ScNbO4 (P-4m2, tetragonal) by GW (G₀W₀@PBE) → calculated min. direct gap 3.315 eV; vs expt.: ScNbO4 (P2/c): optical gap = 4.8 eV (from a fit with excitons, not a Tauc plot, at room temperature, by diffuse reflectance, on a powder)
NaCl-type MgSe by GW (G₀W₀@PBE) → calculated min. direct gap 3.693 eV; vs expt.: MgSe (zincblende, F-43m): band gap = 4.0 eV
cubic Co3O4, +2.4% biaxial strain in the (111) plane by GGA-PBEsol → calculated min. direct gap 0.181 eV
H2Hg2SiO5 (Imm2, orthorhombic) by revTPSS → calculated min. direct gap 1.248 eV
Ca2MgCdN2I2 (Cmm2, orthorhombic) by HSE06@PBE → calculated min. direct gap 1.699 eV
zinc-blende GaN (F-43m, cubic) by HSE → calculated min. direct gap 3.044 eV; vs expt.: band gap = 3.23 eV (zincblende, direct, modulated photoreflectance)
LaTaO4 (Cmmm, orthorhombic) by GGA-PBE → calculated min. direct gap 2.836 eV
rutile-type SiO2 by GGA-PBEsol → calculated min. direct gap 5.167 eV; vs expt.: optical gap = 8.75 eV (single crystal, 290 K, optical absorption threshold)
Mg2CdZnO4 (Pm, monoclinic), -1.6% biaxial strain in the (001) plane by AM05 → calculated min. direct gap 1.275 eV
K2SbNbO6 (P4/mmm, tetragonal), -0.8% biaxial strain in the (001) plane by r²SCAN → calculated min. direct gap 1.911 eV
PbMg2I6 (R3m, rhombohedral) by PBE+D3(BJ) → calculated min. direct gap 2.816 eV
Ru4Ge3Si (R3), +1% biaxial strain in the (0001) plane by HSE06@PBE (remark: doubtful: the step to a band edge, which was taken from another method's bands, may not hold here) → calculated min. direct gap 0.334 eV